DFT results

With r²SCAN, we obtain for sillimanite (Al2SiO5) [Pnma] (-0.8% biaxial strain in the (100) plane) a longest Al–neighbour distance in the first coordination sphere of 1.953 Å and a strain perpendicular to the (100) plane of 0.819 %. Experiment gives Se (P3221) a volume of 27.10 Å³/atom (diffraction). With GGA-PBEsol, we obtain for t-selenium (remark: doubtful: it relaxed to a cell whose proportions differ from the given one's by over 8%) a V/N of 24.1 Å^3/atom. Calculations on Ga5AlP3As3 [Pmm2] (-1% uniaxial strain along [001]) with PET-OMat-S (machine-learned potential) yield an elastic strain energy of 0.535 meV atom⁻¹ and an axial stress under uniaxial loading (tensile positive) of -0.770 GPa. Calculations on Ag2InScF6 [Fm-3m] with GGA-PBEsol yield an enthalpy of formation of -2.11 eV/atom. Calculations on trigonal Al3GaB2N6 [P3m1] with GGA-PBE yield a me* of 0.40 m_e. Calculations on monoclinic SnGe6Si [Cm] (+3% isotropic strain within the (001) plane) with PET-OMAD-S (machine-learned potential) yield a V/N of 24.7 Å^3/atom. With HSE06@PBE, we obtain for trigonal HgPb2S3 [P3m1] a calculated minimum direct band gap of 1.327 eV. Calculations on orthorhombic AlB5As6 [Amm2] with r²SCAN+D3(BJ) yield a calculated VBM–CBM gap of 0.56 eV. Calculations on orthorhombic Cu2Mn2GeSb [Pmm2] with PET-OMat-S (machine-learned potential) yield a frequency of the lowest Γ-point optical mode (negative values denote imaginary frequencies) of 62.60 cm-1. Calculations on ScCu4In3O8 [C2/m] (-0.8% biaxial strain in the (001) plane) with GGA-PBEsol yield a calculated VBM–CBM gap of 0.62 eV. With rev-vdW-DF2, we obtain for rhombohedral Hf2ZrN4 [R3m] a me* of 0.26 m_e. With r²SCAN, we obtain for AuCrS2 [P-3m1] (on the lattice of AuCrSe2) a D(E) averaged from about 0.2 eV below to about 0.2 eV above EF of 0.164 states/eV per atom, a ⟨vF⟩ of 3.292 10⁵ m/s, an electron spin polarization in an energy window around EF of 58.01 % and a maximum atom-resolved spin moment of 3.300 μB. As measured, unstrained SrBi2O6 (P-31m) has a volume of 15.77 Å³/atom (diffraction). Calculations on SrBi2O6 [P-31m] (-1.5% uniaxial strain along [0001]) with BLYP yield a V/N of 17.7 Å^3/atom. Calculations on cubic IrMn3N [Pm-3m] (+1% isotropic strain within the (001) plane) with revPBE (remark: doubtful) yield a D(E) averaged from about 0.2 eV below to about 0.2 eV above EF of 1.293 states/eV per atom. With GGA-PBE, we obtain for monoclinic Mo2W2SeS7 [Cm] (remark: doubtful: it includes the strain energy of another functional's geometry) an enthalpy of formation of -0.86 eV/atom. With PET-OMat-S (machine-learned potential), we obtain for Cr3Si-type V3As (+0.5% isotropic strain within the (110) plane) a frequency of the lowest Γ-point optical mode (negative values denote imaginary frequencies) of 145.7 cm-1.